First-principles data

Q: What does r2SCAN+U give for NaTi7V7O24(SO4) (P1, #1)?
A: The volume is 11.7 Å³ per atom.

Task: estimate the r2SCAN result for Ru2PtZn2Ga4 (I4/mmm, #139).
Answer: volume 14.1 Å³ per atom

Q: What does r2SCAN give for NaLa2Y11N13 (P4/mmm, #123)?
A: The volume is 16.3 Å³ per atom.

Q: What does r2SCAN give for Ca3LaH9 (Cm, #8)?
A: The volume is 12.8 Å³ per atom.

Q: What does r2SCAN+rVV10 give for Cu2GaBTe4 (I-4, #82)?
A: The volume is 24.1 Å³ per atom.

Task: estimate the r2SCAN+U result for Ba3Sr3Cu6Mn4O8S6 (P1, #1).
Answer: volume 16.5 Å³ per atom

Task: estimate the HSE06 result for La9Ni5O19 (Fmm2, #42).
Answer: volume 14.2 Å³ per atom

Q: What does r2SCAN give for Sc3ZrGaSi2Te (Cmcm, #63)?
A: The volume is 20.4 Å³ per atom.

Q: What does r2SCAN give for Mg2Pt2SbTe (P-4m2, #115)?
A: The volume is 21.1 Å³ per atom.

Q: What does r2SCAN give for PaGe (Fm-3m, #225)?
A: The volume is 24.9 Å³ per atom.

Q: What does r2SCAN give for BaGe (P21/c, #14)?
A: The volume is 32.9 Å³ per atom.
Measurements on BaGe (Cmcm) find a volume of 32.45 Å³/atom (diffraction).

Q: What does r2SCAN give for PbBe2Si2O7 (Pmn21, #31)?
A: The volume is 10.9 Å³ per atom.

Task: estimate the r2SCAN result for Co2Ni3Zn2Ga2Ge2 (Immm, #71).
Answer: volume 12.7 Å³ per atom

Task: estimate the r2SCAN+U+rVV10 result for Rb2Cu3O4 (C2/m).
Answer: volume 16.7 Å³ per atom

Task: estimate the r2SCAN result for Ca12Al14O33 (I-4).
Answer: volume 14.5 Å³ per atom

Task: estimate the r2SCAN+rVV10 result for RuSbAs (Pmn21).
Answer: volume 19.0 Å³ per atom

Q: What does r2SCAN give for MoSn15Ge16Si31N (P1)?
A: The volume is 23.6 Å³ per atom.

Task: estimate the r2SCAN result for Hf4InGaN2 (Pmmn, #59).
Answer: volume 16.1 Å³ per atom

Q: What does r2SCAN give for Sc2S3 (P-1, #2)?
A: The volume is 21.3 Å³ per atom.

Task: estimate the r2SCAN result for Ga4Al12SiAs15 (I-43m).
Answer: volume 22.8 Å³ per atom

Q: What does r2SCAN+U give for CuMnVO4 (Cmcm)?
A: The volume is 11.6 Å³ per atom.
When it is measured, the volume is 11.67 Å³/atom (293 K, diffraction).

Q: What does r2SCAN+rVV10 give for Rb4BeNb2Te8 (P-1)?
A: The volume is 38.8 Å³ per atom.

Task: estimate the r2SCAN+U result for RaMnO3 (P63/mmc, #194).
Answer: volume 14.5 Å³ per atom

Q: What does r2SCAN give for GdLuSiO5 (P21/c)?
A: The volume is 12.5 Å³ per atom.